DFT results

Crystal	Symmetry	System	Method	Result	expt.
BaNaH₃	R-3c, no. 167	-	r2SCAN	density 3.43 g/cm³; energy above competing phases 24 meV/atom; cohesive energy 2.50 eV/atom	-
BrCl	Cmcm, no. 63	-	the Bethe-Salpeter equation (on r2SCAN's bands)	binding energy of the lowest singlet exciton by the Bethe-Salpeter equation 1.333 eV; height of the first bright exciton above the lowest singlet 1005 meV; total oscillator strength of the first bright exciton 17.44 per nm³; best-polarised oscillator strength of the first bright exciton 52.3 per nm³; height of the lowest singlet exciton above the lowest triplet 573.5 meV	-
Cd3UO6	P21/c	-	r2SCAN	net magnetic moment 0.00 μB per atom	-
Pd₃Nb₂Se₈	Pbam, no. 55	-	HSE06	calculated band gap 1.07 eV	-
AuBaGe	Imm2, no. 44	-	PBEsol	density 9.09 g/cm³; states at Fermi level 0.24 per eV per atom	-
KTlC₄N₄	I4₁/a, no. 88	-	HSE06	calculated band gap 7.15 eV	-
SnBi₄Se₇	P-3m1, no. 164	-	HSE06	calculated band gap 0.74 eV	-
SrBa₃	Pm-3m, no. 221	-	PBEsol	logarithmic mean energy of the phonons that couple 4.4 meV; London penetration depth without defects 101 nm; coherence length without defects 847 nm; product of λ and the phonons' mean square energy 15 meV²	-
PtFeLa₂O₆	C2/m, no. 12	-	r2SCAN	largest atomic moment 3.51 μB; magnetisation 0.37 T; lead of parallel spins over the best other order 27 meV per magnetic atom	-
ReMg₂LiO₆	R3, no. 146	-	r2SCAN	density 5.44 g/cm³; energy above competing phases 53 meV/atom; cohesive energy 5.29 eV/atom	-
Sr₂O₄C	Amm2, no. 38	-	r2SCAN, of the electrons alone, at long wavelengths	refractive index 1.719; birefringence 0.123	-
NaBiC₂O₆	R-3, no. 148	-	DD-r2SCANH with spin-orbit coupling	calculated band gap 5.77 eV	-
BiGaRb₂H₂	Imm2, no. 44	-	r2SCAN+rVV10 with independent particles and r2SCAN+rVV10's gap, at long wavelengths	long-wave birefringence by independent particles 0.689; long-wave refractive index by independent particles 2.61	-
alpha-Al2O3	R-3c	-	r2SCAN	volume 8.5 Å³ per atom	volume 8.48 Å³/atom (diffraction)
Cd₃Mg₃O₂	P-3m1, no. 164	-	r2SCAN	net magnetic moment 0.00 μB per atom	-
Ba2Cd	I4/mmm	wavelength: 633, thickness: 10	r2SCAN, for the best-conducting or the mean polarisation	energy of the lowest plasmon for the best-conducting or the mean polarisation 7.24 eV	-